First-principles data

orthorhombic SrPdGa (Pbcm) by DFT (r2SCAN) => unscreened intraband plasma energy 3.30 eV, lowest principal unscreened plasma frequency 1.61 eV, lowest plasmon frequency 10.85 eV, Q_LSP (−ε′/ε″) at 633 nm 0.36, fraction of incident sunlight absorbed by an opaque specimen 41 %, daylight transmittance of a 10 nm film 29 %
monoclinic La4Rh2Ga (Cc) by DFT (r2SCAN) => Drude plasma energy ħΩ_p 1.68 eV, r.m.s. Fermi speed 1.88 ×10⁵ m/s, resistivity–mean free path product (ρλ) 34.9 ×10⁻¹⁶ Ω m², smallest principal plasma frequency 1.51 eV, ωp,max 1.89 eV, resistivity scaling figure of merit ρλ for the best axis 29.1 ×10⁻¹⁶ Ω m²
rhombohedral La8AsTe4S3 (R-3m) by r2SCAN+rVV10 => mean atomic volume 29.9 Å3/atom
tetragonal Yb7Co4InGe12 (P4/m) by DFT (r2SCAN) => DOS at the Fermi level (SOC included) 1.61 per eV per atom
monoclinic CrSb(SeO3)4 (P21/c) by r2SCAN+U => band-gap shift per unit pressure 50.9 meV/GPa, calculated bandgap volume deformation potential αV -2.37 eV, calculated aV (lowest direct gap) -2.26 eV, fractional change in magnetic moment per fractional change in volume 0.03, bulk modulus −V(∂P/∂V) 46.5 GPa
tetragonal CaMnO2 (P4/mmm) by r2SCAN+U => electron effective mass in the ab plane 0.35 m₀, electron effective mass along [001] 0.34 m₀
triclinic ScPSe3S (P-1) by r2SCAN+rVV10 => single-crystal elastic constant C11 81.9 GPa, single-crystal elastic constant C12 10.0 GPa, single-crystal elastic constant C13 12.7 GPa, single-crystal elastic constant C22 70.0 GPa, single-crystal elastic constant C23 6.1 GPa, single-crystal elastic constant C33 25.4 GPa
monoclinic Zr3CoZn (C2/m) by DFT (r2SCAN) => unscreened intraband plasma energy 2.51 eV, lowest principal unscreened plasma frequency 2.04 eV, lowest plasmon frequency 15.59 eV, Q_LSP (−ε′/ε″) at 633 nm 0.27, fraction of incident sunlight absorbed by an opaque specimen 38 %, daylight transmittance of a 10 nm film 22 %
orthorhombic indium sulphide (Imm2) by r2SCAN+rVV10 => mean atomic volume 25.9 Å3/atom [lab value: In2S3 (R-3c): volume 21.83 Å³/atom (diffraction)]
orthorhombic Ca2Cu2Ga (Immm) by DFT (r2SCAN) => absolute value of eQV_zz/h at the copper nucleus 34.8 MHz, max. NQR freq. (Cu) 17.5 MHz, Vzz(Ga) 3.54 ×10²¹ V/m², electric field gradient asymmetry η at the gallium nucleus 0.12, absolute value of eQV_zz/h at the gallium nucleus 14.6 MHz, max. NQR freq. (Ga) 7.33 MHz
Sr2AuZn4Ga3 (P-4m2) by DFT (r2SCAN) => (ρλ)_max (worst transport axis) 22.1 ×10⁻¹⁶ Ω m²
Zr5N2 (C2/c) by DFT (r2SCAN) => Drude plasma energy ħΩ_p 2.17 eV, r.m.s. Fermi speed 2.33 ×10⁵ m/s, resistivity–mean free path product (ρλ) 26.3 ×10⁻¹⁶ Ω m², smallest principal plasma frequency 2.01 eV, ωp,max 2.39 eV, resistivity scaling figure of merit ρλ for the best axis 20.9 ×10⁻¹⁶ Ω m²